r2SCAN predicts that an isolated sheet of ordered GaTe0.5Se0.25S0.25 [Pm] (1 monolayer) has an EA of 4.0 eV.

PBE gives the (100) surface plane of gallium(III) antimonide [I-4m2] (film thickness 13.6 Å) a surface energy of 0.4 J/m^2.

PBE predicts that hcp cobalt metal [P63/mmc] has an average DOS within approximately ±0.2 eV of the Fermi level of 0.811 states/eV per atom, a Fermi velocity averaged over the Fermi surface of 3.885 10⁵ m/s, a spin polarization around the Fermi energy of -63.27 % and a largest on-site spin moment of 1.683 μ_B. In the lab, Co (P63/mmc) shows an ordered moment of 1.71 μB (powder, for Co).

PBE predicts that Ge substituting for Ga in InGaSe3 [R3c] (12.5% Ge) has a lattice parameter a of 6.813 Å, a c lattice constant of 18.40 Å, a doped-site bond distance d_avg, averaged over the 6 nearest neighbours of 2.725 Å and a relative change in volume per atom of 0.541 %.

r2SCAN predicts that the (010) surface plane of Ti2CN [C2/m] (film thickness 6.0 Å) has an E_vac − EF of 3.6 eV.

PET-OMAD-S (machine-learned potential) predicts that the (010) surface plane of ordered Hg0.4Zn0.6S0.8Se0.2 [Imm2] (film thickness 5.9 Å) has a surface energy of 0.4 J/m^2.

PBEsol predicts that Bi substituting for Co in CoNi2S4 [Fddd] (1 in 4) has an average DOS within approximately ±0.4 eV of the Fermi level of 0.590 states/eV per atom.

revPBE gives the (11-20) surface plane of ordered PbS0.5Se0.5 [R-3m] (film thickness 8.5 Å) a VBM depth below vacuum of 4.3 eV.

PBE+D4 predicts that the (010) surface of BiSbO4 [Cmmm] (11.2 Å film) has an EA of 5.3 eV.

r2SCAN+D3(BJ) gives an isolated sheet of 2H-stannic sulfide (2-layer stack) an EA of 5.2 eV. In the lab, SnS2 (P-3m1) shows an electron affinity of 4.24 eV.

AM05 gives neutral interstitial C (C_i) in Sc6CdIn [P-6m2] (simulation box of 24 atoms) (remark: doubtful) an average DOS within approximately ±0.4 eV of the Fermi level of 1.155 states/eV per atom.

PBE predicts that a Co-on-Pd substitution (Co_Pd) in palladium diselenide [Pa-3] (1-in-8 replacement) has a lattice parameter a of 6.214 Å, a doped-site bond distance d_avg, averaged over the 6 nearest neighbours of 2.439 Å and a relative change in volume per atom of -2.576 %.